First-principles data

Within r2SCAN, monoclinic YAl7N8 (Cm) is found to have a calculated band gap E_g of 3.81 eV.
Within G0W0 with spin-orbit coupling, Ga8SbAs7 (F-43m) is found to have a calculated band gap E_g of 0.84 eV.
orthorhombic BaIn2Te2Se2 (F222) was studied in G0W0 with spin-orbit coupling, where its calculated band gap E_g equals 2.53 eV.
Within HSE06, Ca4Ga2N (I41/amd) is found to have a calculated band gap E_g of 0.00 eV.
glaserite-type Rb3YV2O8 was studied in HSE06, where its calculated band gap E_g equals 4.98 eV.
Within r²SCAN+U, V5O12 (P21/c) is found to have a calculated band gap E_g of 0.71 eV.
Within evGW0, monoclinic SrSiN2 (P21/c) is found to have a calculated band gap E_g of 4.81 eV. Experimentally, it has an optical gap of 4.2 eV (roughly, at an unstated temperature).
Within an optimally tuned hybrid with spin-orbit coupling, spinel MgRh2O4 is found to have a calculated band gap E_g of 2.97 eV.
Within HSE06, orthorhombic Y4SiTe3 (Cmmm) is found to have a calculated band gap E_g of 0.00 eV.
monoclinic Ba(BrO3)2 (C2/c) was studied in HSE06, where its calculated band gap E_g equals 6.17 eV.
orthorhombic Ca2GaPN4 (Pmn21) was studied in G0W0 with spin-orbit coupling, where its calculated band gap E_g equals 2.92 eV.
orthorhombic CaPd4Au3 (Pmma) was studied in r2SCAN, where its calculated band gap E_g equals 0.00 eV.
SrAg3Sb2 (P-3m1) was studied in r2SCAN, where its calculated band gap E_g equals 0.00 eV.
monoclinic BaMg3GeN4 (Cm) was studied in HSE06, where its calculated band gap E_g equals 2.78 eV.
monoclinic Ge3Se4 (C2/m) was studied in HSE06, where its calculated band gap E_g equals 0.00 eV.
Within HSEsol, Ca7PbSn4Se16 (C2/m) is found to have a calculated band gap E_g of 0.99 eV.
monoclinic LiYO2 (P21/c) was studied in HSE06, where its calculated band gap E_g equals 5.80 eV.
Within HSE06, rhombohedral BaAl2O(BO3)2 (R32) is found to have a calculated band gap E_g of 6.38 eV. In experiments on BaAl2O(BO3)2 (R32), the optical gap is 6.19 eV.
Within HSE06, monoclinic Ba2Cu2O3 (C2/m) is found to have a calculated band gap E_g of 3.53 eV.
Within HSE06, chalcopyrite MgSiN2 is found to have a calculated band gap E_g of 4.74 eV. Measurements on MgSiN2 (Pna21) find a band gap of 5.6 eV (X-ray emission and absorption).
Within HSE06, tetragonal AuInSe2 (I-42m) is found to have a calculated band gap E_g of 2.37 eV.
trigonal GeSb4S7 (P-3m1) was studied in HSE06+D3, where its calculated band gap E_g equals 0.61 eV.
Within r²SCAN+rVV10, BaCa3Ti4O12 (I4mm) is found to have a calculated band gap E_g of 2.51 eV.
hexagonal Hf2Mn3Ge (P63/mmc) was studied in r2SCAN, where its calculated band gap E_g equals 0.00 eV.
Within r2SCAN, Pb16Zr15MoO48 (P1) is found to have a calculated band gap E_g of 0.73 eV.
Within HSE06, Y3Hf(PO4)4 (P1) is found to have a calculated band gap E_g of 2.19 eV.
Within r²SCAN+rVV10, rhombohedral Sb2TeI (R-3m) (remark: without spin-orbit coupling) is found to have a calculated band gap E_g of 0.00 eV.
Within HSE06, delafossite AgInO2 (R-3m) is found to have a calculated band gap E_g of 1.63 eV. In the lab, it shows a band gap of 1.9 eV (α, delafossite).
cubic Pt6InSn (Fm-3m) was studied in r2SCAN, where its calculated band gap E_g equals 0.00 eV.
Within HSE06, Ge2As2Te5 (P-3m1) is found to have a calculated band gap E_g of 0.36 eV.
MgCdO2 (P3m1) was studied in HSE06, where its calculated band gap E_g equals 2.26 eV.
orthorhombic CaTiO3 was studied in PBE0, where its calculated band gap E_g equals 4.68 eV. As measured, it has a band gap of 3.3 eV (powder, diffuse reflectance).